First-principles data

Experiment gives unstrained CoPt (P4/mmm) a volume of 13.34 Å³/atom (diffraction). We ran HSE03 on L10 CoPt (P4/mmm) (-2.25% equibiaxial strain in (001)) and found that its average volume per atom is 14.0 Å³ per atom. We ran r2SCAN on SbInF6 (R-3) (-2.25% equibiaxial strain in (0001)) and found that its average volume per atom is 15.5 Å³ per atom. When AlGa3Sn4S4 (Pm) (P = 3 GPa) is calculated with HSEsol (remark: doubtful: the cells may differ in a second way, such as a distortion that only some of them made, so their differences needn't come from the stated change), the near-Fermi-level density of states (DOS, window half-width ≈ 0.4 eV) is 0.221 states/eV per atom. We ran PBEsol on La2Rh4GaAl3 (P-4m2) (remark: without LO-TO splitting) and found that its highest optical phonon frequency at Γ is 344 cm^-1. We ran r2SCAN on YPd2Bi (P4/mmm) (ordered, space group P4/mmm, 33% unlike pairs) and found that its ΔE vs. Fm-3m order is 107.5 meV atom⁻¹. When Pt3Co3Ni4 (P3m1) is calculated with HSE06, the near-Fermi-level density of states (DOS, window half-width ≈ 0.2 eV) is 0.345 states/eV per atom, the spin polarisation near the Fermi level is -23.62 % and the maximum site-projected spin moment is 2.105 μB. We ran r2SCAN on Ca2La2CuAgO8 (Amm2) (lattice fixed to that of Ba2La2CuAgO8) and found that its near-Fermi-level density of states (DOS, window half-width ≈ 0.4 eV) is 0.261 states/eV per atom. When TaAg3 (Fm-3m) is calculated with PBEsol, the near-Fermi-level density of states (DOS, window half-width ≈ 0.2 eV) is 0.422 states/eV per atom, the mean Fermi speed is 4.523 10⁵ m/s, the polycrystalline shear modulus in the Voigt-Reuss-Hill approximation is 34.87 GPa, the Young's modulus (Voigt–Reuss–Hill average) is 97.62 GPa and the Poisson's ratio (Voigt–Reuss–Hill average) is 0.400. As measured, unstrained Ba2Nb5O9 (P4/mmm) has a volume of 13.29 Å³/atom (diffraction). When Ba2Nb5O9 (P4/mmm) (+0.75% equibiaxial strain in (100)) is calculated with HSE06, the average volume per atom is 13.4 Å³ per atom. When ZnAl2GeO6 (P-6m2) is calculated with MS2 (remark: doubtful: it includes the strain energy of another functional's geometry), the heat of formation is -2.09 eV per atom. When Hf4C2AsSe (P-6m2) (-0.75% biaxial strain in the (0001) plane) is calculated with SevenNet-0 (machine-learned potential), the energy relative to the unstrained structure is 1.348 meV atom⁻¹ and the mean in-plane stress σ∥ (positive = tensile) is -1.812 GPa. When UPt4B (P6/mmm) is calculated with HISS, the computed electronic band gap is 0.00 eV.